DFT results

With HSE06+D3, we obtain for GeH3Br (space group Cmc21) a volume of 19 Å³ per atom. With PET-MAD-S 1.6 (machine-learned potential), we obtain for simple cubic barium bismuthate a volume of 17 Å³ per atom. Measurements on BaBiO3 (C2/m) find a volume of 16.42 Å³/atom (diffraction). With PET-OMAD-S+D3(BJ) (machine-learned potential), we obtain for Al6Se5S (space group P3m1) a volume of 23 Å³ per atom. With WC, we obtain for tetragonal Ba1 F1 Sc1 Te2 (space group P4/mmm, tetragonal) a volume of 28 Å³ per atom. Calculations on cubic Cl6 Cs2 Ir1 Na1 (space group Fm3̄m, cubic) with r2SCAN meta-GGA yield a volume of 27 Å³ per atom. With SevenNet-l3i5+D3(BJ) (machine-learned potential), we obtain for trigonal ordered Mg₀.₅Cd₀.₅BeS₂ (space group P3m1, trigonal) a volume of 18 Å³ per atom. Calculations on hexagonal Ru1 Sc6 Te2 (space group P6̄2m, hexagonal) with MACE-MPA-0 (machine-learned potential) yield a volume of 22 Å³ per atom. With r2SCAN meta-GGA, we obtain for rhombohedral F6 Ni1 Sb1 (space group R3̄, rhombohedral) (pressurized to 3 GPa) a volume of 12 Å³ per atom. With DFT (PBEsol), we obtain for Cu2ZnSiS2Se2 (space group Fmm2) (at 8 GPa) a volume of 18 Å³ per atom. Calculations on Cd2HgS2Te (space group I-4m2) with Stillinger-Weber (force field) yield a volume of 28 Å³ per atom. With MS-PBEl, we obtain for MAX-phase Ti₂GaC a volume of 14 Å³ per atom. With PET-OMat-S (machine-learned potential), we obtain for SnGe2Si2 (space group Imm2) (+1.5% uniaxial strain along [100]) a volume of 25 Å³ per atom.